Computed values

WVSiGe3 (Amm2) by r2SCAN meta-GGA -> room-temperature resistivity 17.9 uOhm cm
Al$_3$RuSn$_2$Y$_3$ (P$\bar{6}$2m, no. 189), at the lattice parameters of Sc$_3$RuAl$_3$Sn$_2$ by DFT (PBEsol) -> room-temperature resistivity 46.0 uOhm cm
Mo$_5$W$_3$ (C2, no. 5), at the lattice parameters of Ta$_3$Mo$_5$ by r2SCAN meta-GGA -> room-temperature resistivity 6.9 uOhm cm
CoSiZn (P2$_1$/m, no. 11), at the lattice parameters of CoAlSi by DFT (PBEsol) -> room-temperature resistivity 18.8 uOhm cm
TaNbSiGe (Pmm2) by DFT (PBEsol) -> room-temperature resistivity 15.9 uOhm cm
HfZrN2 (I41/amd) by DFT (PBEsol) -> room-temperature resistivity 12.0 uOhm cm
CNVZr$_2$ (C2, no. 5) by r2SCAN meta-GGA -> room-temperature resistivity 82.6 uOhm cm
HfP$_2$ScTi$_2$ (I4mm, no. 107) by r2SCAN meta-GGA -> room-temperature resistivity 26.2 uOhm cm
AlCu$_2$Ti (F$\bar{4}$3m, no. 216) by DFT (PBEsol) -> room-temperature resistivity 30.7 uOhm cm
AlHfSi (P$\bar{6}$2m, no. 189) by DFT (PBEsol) -> room-temperature resistivity 53.6 uOhm cm
AuGa$_2$InLa (Imm2, no. 44) by DFT (PBEsol) -> room-temperature resistivity 25.0 uOhm cm
B$_4$TaV (P6/mmm, no. 191), superlattice, 1/1 stacking by DFT (PBEsol) (remark: doubtful: two programs disagree under PBEsol) -> room-temperature resistivity 10.2 uOhm cm
RuB2-type B$_2$Os by DFT (PBEsol) -> room-temperature resistivity 25.3 uOhm cm; vs measured: resistivity = 36 μΩ cm (orthorhombic, ceramic, 300 K, four-probe ac resistivity)
Al$_2$COSc$_6$ (Fm$\bar{3}$m, no. 225) by DFT (PBEsol) -> room-temperature resistivity 22.2 uOhm cm
TaW3Rh2 (Cmmm) by DFT (PBEsol) -> room-temperature resistivity 14.9 uOhm cm
Mo$_2$Si$_8$TiW (P4/mmm, no. 123) by DFT (PBEsol) -> room-temperature resistivity 21.0 uOhm cm
C$_3$MoTa$_2$V (R3m, no. 160) by DFT (PBEsol) -> room-temperature resistivity 54.9 uOhm cm
AgBaCdPd (R3m, no. 160), at the lattice parameters of BaPdAgIn by DFT (PBEsol) -> room-temperature resistivity 18.0 uOhm cm
AlCZr$_6$ (R$\bar{3}$, no. 148) by r2SCAN meta-GGA (remark: doubtful) -> room-temperature resistivity 142.3 uOhm cm
GaLi$_3$ (Fm$\bar{3}$m, no. 225), at the lattice parameters of Li$_3$Au by DFT (PBEsol) (remark: doubtful: two programs disagree under PBEsol) -> room-temperature resistivity 13.2 uOhm cm
AsN$_2$Nb$_4$P (P$\bar{6}$m2, no. 187) by DFT (PBEsol) -> room-temperature resistivity 45.9 uOhm cm
AlInZr$_2$ (P4/mmm, no. 123) by r2SCAN meta-GGA -> room-temperature resistivity 20.7 uOhm cm
Hf3ZrC4 (Pm-3m) by DFT (PBEsol) -> room-temperature resistivity 15.1 uOhm cm
AgAuCa$_2$ (P4/mmm, no. 123) by DFT (PBEsol) -> room-temperature resistivity 10.6 uOhm cm
AlCu$_3$ (Cmmm, no. 65), at the lattice parameters of NiCu$_3$ by DFT (PBEsol) -> room-temperature resistivity 3.9 uOhm cm
MgLaNiSi2 (I-4m2), on the lattice of MgLaPdSi2 by DFT (PBEsol) -> room-temperature resistivity 20.2 uOhm cm
CaGe$_2$MgPd$_2$ (P$\bar{3}$m1, no. 164) by r2SCAN meta-GGA -> room-temperature resistivity 25.2 uOhm cm
SrCaCd2 (Fm-3m) by DFT (PBEsol) -> room-temperature resistivity 18.2 uOhm cm
HfTa2NbC4 (Pmm2), on the lattice of HfTa2VC4 by r2SCAN meta-GGA -> room-temperature resistivity 20.6 uOhm cm
Ge$_2$LaPdZn (I$\bar{4}$m2, no. 119) by DFT (PBEsol) -> room-temperature resistivity 24.4 uOhm cm
Ca2Rh3Sb (R-3m) by r2SCAN meta-GGA -> room-temperature resistivity 34.4 uOhm cm
AuCNb$_2$ (R$\bar{3}$m, no. 166) by r2SCAN meta-GGA -> room-temperature resistivity 29.3 uOhm cm